Simulation summary

* YNbO4 (space group I41/amd): HSE06 theoretical least direct gap 5.69 eV, theoretical band gap with spin-orbit coupling 5.66 eV; vs observed: YNbO4 (C2/c): band gap 4.4 eV (transmittance); YNbO4 (monoclinic fergusonite, C2/c): band gap 4.56 eV (powder, 300 K, diffuse reflectance)
* Ba2Co(BO3)2 (space group C2/m, monoclinic): HSE06 theoretical least direct gap 4.63 eV
* AcFeO3 (space group Imma, orthorhombic): HSE06 theoretical least direct gap 3.75 eV, theoretical band gap with spin-orbit coupling 3.68 eV
* K3CaCd2F9 (space group P-3m1, trigonal): HSE06 theoretical least direct gap 6.20 eV, theoretical band gap with spin-orbit coupling 6.19 eV
* AgInAs2O7 (space group C2/c): HSE06 theoretical least direct gap 2.97 eV, theoretical band gap with spin-orbit coupling 2.78 eV
* ZnInMoF6 (space group P312, trigonal): r²SCAN+U theoretical least direct gap 3.78 eV
* KPbCrF6 (space group P-31c, trigonal): HSE06 theoretical least direct gap 5.21 eV, theoretical band gap with spin-orbit coupling 4.77 eV
* PbHfGe2O7 (space group C2, monoclinic): HSE06 theoretical least direct gap 4.85 eV, theoretical band gap with spin-orbit coupling 4.51 eV, theoretical least direct gap with spin-orbit coupling 4.56 eV
* YbUSi2O7 (space group C2, monoclinic): HSE06 theoretical least direct gap 0.28 eV
* Na3U2NpS6 (space group C2/m, monoclinic): HSE06 theoretical least direct gap 0.53 eV
* CaIn2O4 (space group Fd-3m, cubic): GW (G0W0 from r²SCAN) theoretical least direct gap 4.04 eV, quasiparticle weight at valence top 0.77, quasiparticle weight at conduction bottom 0.84, theoretical band gap with spin-orbit coupling 4.04 eV, theoretical least direct gap with spin-orbit coupling 4.04 eV; vs observed: CaIn2O4 (Pnma): band gap 3.2 eV (powder, approximate, RuO2-loaded photocatalyst); CaIn2O4 (orthorhombic, Pnma): band gap 3.88 eV (powder, diffuse reflectance)
* K2Ho2PaS6 (space group C2/m, monoclinic): HSE06 (remark: 4f levels left out) theoretical least direct gap 1.97 eV